Simulation summary

compound	symmetry	measured	method	ΔHf [eV per atom]
cubic MgHfRh2 intermetallic	Fm-3m, No. 225	-	GGA-PBEsol	-0.82
Th2Pd2Se	I4/mmm	-	r2SCAN+rVV10	-1.25
L10 PtZn	P4/mmm, No. 123	-	r2SCAN+rVV10	-0.63
chalcopyrite BeCN2	-	-	r²SCAN	-0.47
thortveitite-type Sc2Ge2O7	-	-	r²SCAN	-2.76
alpha-BeCl2	Ibam	formation enthalpy = -1.696 eV/atom (orthorhombic, 298 K)	r2SCAN+rVV10	-1.69
WMo2Se4S2	P-6m2	-	r2SCAN+D4	-0.79
rhombohedral Ag3BO3	R32, No. 155	-	r²SCAN	-0.97
orthorhombic ruthenium palladium arsenide (RuPdAs4)	Fdd2, No. 43	-	GGA-PBEsol	-0.36
La3O4Br	Amm2	-	r²SCAN	-3.52
monoclinic Lu2Te4O11	C2/c, No. 15	-	r2SCAN+rVV10	-2.03
orthorhombic iridium germanide (IrGe)	Pnma, No. 62	formation enthalpy = -66.21 kJ/mol, or -0.3431 eV/atom (direct synthesis calorimetry)	r²SCAN	-0.34
orthorhombic cesium oxide (Cs2O2)	Cmce, No. 64	Cs2O2 (Immm): formation enthalpy = -497.87 kJ/mol (298.15 K)	r²SCAN	-1.13
B2 ZrPd	Pm-3m, No. 221	ZrPd (Cm): formation enthalpy = -122.6 kJ/mol (high-temperature mixing calorimetry at 1400 K)	GGA-PBE	-0.59
orthorhombic potassium sodium telluride (KNaTe3)	Pmmn, No. 59	-	r2SCAN+rVV10	-0.75
orthorhombic Cd(OH)F	P212121, No. 19	-	r²SCAN	-1.70
Th2TeSe	P4/mmm	-	r²SCAN	-1.38
rhombohedral thallium lanthanum oxide (TlLaO2)	R-3m, No. 166	-	HSE	-2.26
cubic CaMgIn6 intermetallic	Fm-3m, No. 225	-	r²SCAN	-0.23
rhombohedral molybdenum technetium carbide (Mo2TcC)	R-3m, No. 166	-	r²SCAN	0.06
monoclinic AgHg4Te4I	Cm, No. 8	-	HSE06+D3	-0.17
cubic LiIr2Al intermetallic	Fm-3m, No. 225	-	r²SCAN	-0.59
monoclinic TaH3As2O9	C2, No. 5	-	r²SCAN	-1.61
monoclinic lithium magnesium aluminum selenide (LiMgAlSe3)	Cm, No. 8	-	HSE	-1.27